DFT results

DFT (r2SCAN) predicts that N-site F (FN) (site 2 of 2) in TaNbN [P31m] (1 in 9) has a density of states N(E) averaged over approximately EF ± 0.4 eV of 0.439 states/eV per atom.
SevenNet-0 (machine-learned potential) gives a Mo3Ni(111) slab [Pm-3m] (6.6 Å film) a surface formation energy of 2.4 J/m2.
DFT-PBE gives the (110) surface of AgPdAl2 [Fm-3m] (6.6 Å film) an average nearest-neighbour interatomic distance of 2.685 angstrom, a distance between the top and bottom atomic planes of the slab of 4.897 angstrom and a min. internuclear distance of 2.636 angstrom.
revTPSS predicts that Ca8Bi4SO [Cmmm] has a CBM effective mass of 0.23 m_0.
DFT-PBE predicts that a Mg2ZnO3(10-10) slab [P-3m1] (7.8 Å film) (remark: doubtful: it includes the strain energy of another functional's geometry) has a surface formation energy of 2.8 J/m2.
mBJ gives ordered Zn0.5Cd0.5Te [P-4m2] a calculated largest Eg near the Fermi energy of 1.970 eV and a calculated gap between the highest occupied and lowest unoccupied levels of 1.970 eV.
DFT-PBE predicts that a slab model of the (100) surface of cobalt aluminide (CoAl) (about 8 Å thick (on the ordered crystal's own axes), with Ga for the outermost Al) has a density of states N(E) averaged over approximately EF ± 0.2 eV of 1.047 states/eV per atom, a spin polarization near EF of -49.05 % and a largest on-site spin moment of 1.274 μB.
DFT-PBE predicts that a CdZnSb3I(010) slab [Cc] (5.0 Å film) has a conduction band minimum below the vacuum level of 3.3 eV.
When Ti (P63/mmc) is measured, the mean surface energy is 1.7 J/m². CHGNet 0.3.0 (machine-learned potential) gives a hcp titanium(0001) slab (11.5 Å film) a surface formation energy of 0.6 J/m2.
PBE+D3(BJ) predicts that a 2D sheet of ZnI2O6 [P3] (1 layer) (remark: doubtful) has a calculated minimum vertical band gap of 3.696 eV.
PBE+D3(BJ) gives a 2D sheet of In3Ga3Se4Te2 [Cm] (2 layers) a cleaving energy of 0.3 J/m2.
r²SCAN+rVV10 predicts that Nb substituting for W in a sheet of Cu2WP2Cl2 (1 in 4) has a net spin magnetization integrated over the cell of 1 μB and a largest on-site spin moment of 0.173 μB.
PET-OMat-S (machine-learned potential) gives a Na5LiC6(010) slab [Imm2] (12.1 Å film) a surface formation energy of 0.4 J/m2.
RPBE gives TiMoN2 [P-6m2] a cell volume per atom of 12 Å3/atom.
DFT-PBEsol gives the (10-10) surface of ScHfSi [P63/mmc] (8.1 Å film) an average nearest-neighbour interatomic distance of 2.758 angstrom, a distance between the top and bottom atomic planes of the slab of 7.351 angstrom and a min. internuclear distance of 2.670 angstrom.
In the lab, Ag (Fm-3m) shows a volume of 17.06 Å³/atom (diffraction). PBE+D3(BJ) predicts that face-centered cubic silver has a cell volume per atom of 17 Å3/atom.